First-principles data

crystal  space group  system  functional  remark  result  experiment
ordered W₀.₅Mo₀.₅  Cmmm  -  PBEsol  -  unit-cell edge length a 3.143 angstrom; b-axis length 4.456 angstrom; unit cell dimension c 4.431 angstrom; calculated density 14.97 g cm⁻³; mean nearest-neighbour (NN) spacing 2.716 angstrom  -
Ga₅P₂As₂Sb  I4̄m2  -  PBEsol  -  unit-cell edge length a 4.008 angstrom; unit cell dimension c 28.23 angstrom; calculated density 4.996 g cm⁻³; mean nearest-neighbour (NN) spacing 2.434 angstrom; shortest As nearest-neighbour distance 2.449 angstrom; maximum first-shell As–neighbour separation r_max 2.452 angstrom  -
YB₃O₆  Ibam  (100) in-plane biaxial strain of +2.4%  r²SCAN  -  unit-cell edge length a 5.967 angstrom; b-axis length 8.527 angstrom; unit cell dimension c 7.946 angstrom; calculated density 3.571 g cm⁻³; mean nearest-neighbour (NN) spacing 1.483 angstrom; shortest B nearest-neighbour distance 1.339 angstrom  -
beta-Ga2O3  C2/m  -1% uniaxial strain along [010]  PBE  -  unit-cell edge length a 12.54 angstrom; b-axis length 3.057 angstrom; unit cell dimension c 5.881 angstrom; calculated density 5.683 g cm⁻³; mean nearest-neighbour (NN) spacing 1.887 angstrom; shortest O nearest-neighbour distance 1.857 angstrom  Ga2O3 (C2/m): a = 4.982, c = 13.433 Å (298 K, on the paper's own axes); unstrained Ga2O3 (β, C2/m): density 5.95 g/cm³
Hg₂AsF  R3̄m  pressure: 10 GPa  PBEsol  doubtful  unit-cell edge length a 4.578 angstrom; unit cell dimension c 10.77 angstrom; mean nearest-neighbour (NN) spacing 2.670 angstrom  -
Bi₂Sb₂SeTe₅  R3m  -  PBE+D3(BJ)  -  unit-cell edge length a 4.285 angstrom; unit cell dimension c 59.56 angstrom; calculated density 7.250 g cm⁻³; mean nearest-neighbour (NN) spacing 3.040 angstrom  -
SrCaAl4Si4  P2/m  -2% biaxial strain in the (001) plane  PBE  -  unit-cell edge length a 7.072 angstrom; b-axis length 4.110 angstrom; unit cell dimension c 7.348 angstrom; calculated density 2.705 g cm⁻³; mean nearest-neighbour (NN) spacing 2.601 angstrom; shortest Al nearest-neighbour distance 2.478 angstrom  -
WMoO6  Imma  +1% uniaxial strain along [010]  r²SCAN  -  unit-cell edge length a 7.493 angstrom; b-axis length 7.562 angstrom; unit cell dimension c 7.995 angstrom; calculated density 5.510 g cm⁻³; mean nearest-neighbour (NN) spacing 1.816 angstrom; shortest Mo nearest-neighbour distance 1.722 angstrom  -
MgAgAs-type TiPtGe  -  -  PBEsol  -  unit-cell edge length a 5.918 angstrom; calculated density 10.11 g cm⁻³; mean nearest-neighbour (NN) spacing 2.563 angstrom; shortest Pt nearest-neighbour distance 2.563 angstrom; maximum first-shell Pt–neighbour separation r_max 2.563 angstrom  a = 5.935 Å (powder, diffraction)
AuAgBrI  P3m1  -  PBE+D3(BJ)  -  unit-cell edge length a 4.306 angstrom; unit cell dimension c 21.25 angstrom; calculated density 7.469 g cm⁻³; mean nearest-neighbour (NN) spacing 2.806 angstrom  -
Nb2CN  P3m1  -  PBE  -  unit-cell edge length a 3.312 angstrom; unit cell dimension c 5.776 angstrom; calculated density 6.412 g cm⁻³; mean nearest-neighbour (NN) spacing 2.034 angstrom  -
La₈Rh₃Co₂C₁₂  C2/m  -  PBE  -  unit-cell edge length a 28.04 angstrom; b-axis length 3.886 angstrom; unit cell dimension c 7.704 angstrom; β angle of the conventional unit cell 90.50 °  -
ZrSi₂  Cmcm  (001) in-plane biaxial strain of +1.2%  PBE  -  unit-cell edge length a 3.750 angstrom; b-axis length 14.98 angstrom; unit cell dimension c 3.654 angstrom; calculated density 4.771 g cm⁻³; mean nearest-neighbour (NN) spacing 2.591 angstrom; shortest Zr nearest-neighbour distance 2.735 angstrom  ZrSi2 (Cmcm): a = 3.697, b = 14.74, c = 3.666 Å (powder, Debye-Scherrer X-ray diffraction, on the paper's own axes); unstrained ZrSi2 (orthorhombic, Cmcm): density 4880 kg/m³
BaFe₃Pb₆  Cmcm  -  PBE  -  unit-cell edge length a 9.086 angstrom; b-axis length 27.97 angstrom; unit cell dimension c 4.192 angstrom  -
Cd2Zn3Se4Te  Imm2  +3% biaxial strain in the (001) plane  PBE  -  unit-cell edge length a 4.356 angstrom; b-axis length 4.376 angstrom; unit cell dimension c 29.07 angstrom; calculated density 5.181 g cm⁻³; mean nearest-neighbour (NN) spacing 2.596 angstrom; shortest Cd nearest-neighbour distance 2.684 angstrom  -
NiAuIn₂  C2/m  -  PBEsol  -  unit-cell edge length a 10.76 angstrom; b-axis length 9.025 angstrom; unit cell dimension c 5.423 angstrom; calculated density 10.38 g cm⁻³; mean nearest-neighbour (NN) spacing 2.650 angstrom; β angle of the conventional unit cell 117.8 °  -